CrVO4-type PVO₄ (ferromagnetic alignment) was studied in DFT-PBEsol, where its lattice constant a equals 5.207 Å, its lattice constant b equals 7.812 Å, its lattice constant c equals 6.277 Å, its density equals 3.796 g/cm³ and its mean distance to the nearest neighbour equals 1.607 Å. When PVO4 (Cmcm) is measured, a = 5.232, b = 7.774, c = 6.285 Å (X-ray diffraction, on the paper's own axes). orthorhombic Y₄PdPtN₄ [Cmmm] (keeping the La₄PdPtN₄ lattice) was studied in TASK, where its calculated band gap equals 0.16 eV.